1. WSTe (P-6m2), +1.2% biaxial strain in the (0001) plane: PBE+D3(BJ) a-axis length 3.351 Å, c 12.91 Å, crystal density 9.085 g/cm^3, mean NN distance 2.580 Å, minimum first-shell coordination distance d_min of Te 2.705 Å, maximum distance from Te to its first-shell neighbors 2.705 Å
2. rhombohedral Mg4Cd3S4Se3 (R3m), +1.2% biaxial strain in the (11-20) plane: PET-OMat-S (machine-learned potential) cell volume per atom 26.3 Å3/atom
3. hexagonal tungsten trioxide (P6/mmm), at 3 GPa: hybrid DFT (HSE06) theoretical energy gap 1.73 eV [lab value: WO3 (hexagonal, P6/mmm): band gap 2.74 eV (nanostructure, UV-vis diffuse reflectance)]
4. ScZnAlO4 (R3m), -1% biaxial strain in the (0001) plane: rigid-ion Morse (force field) (remark: without LO-TO splitting) highest-frequency Γ mode without LO–TO splitting 806 cm-1
5. hexagonal CaMnO3 (calcium manganite) (P6_3/mmc): PW91 (remark: not the ground state; doubtful: it includes the strain energy of another functional's geometry) heat of formation -2.44 eV atom⁻¹ [lab value: CaMnO3 (Pnma): formation enthalpy -1238 kJ/mol, or -2.566 eV/atom (powder)]
6. trigonal ZrAlN2 (P-3m1): PET-OMat-S (machine-learned potential) c44 109.9 GPa, Poisson's ratio from the Hill-averaged bulk and shear moduli 0.231, polycrystalline longitudinal elastic wave velocity vl 8.555 km s⁻¹, transverse elastic wave velocity in the polycrystal 5.057 km s⁻¹, θD from elastic constants 757.5 K
7. rhombohedral Pb4SSe2Te (R3m), +0.5% biaxial strain in the (0001) plane: PET-OMat-S (machine-learned potential) energy difference ΔE with respect to the unstrained lattice 0.285 meV/atom, avg. in-plane stress (+ = tension) 0.287 GPa
8. Ga4PN2Sb (I-42m): DFT (PBEsol) cell volume per atom 17.0 Å3/atom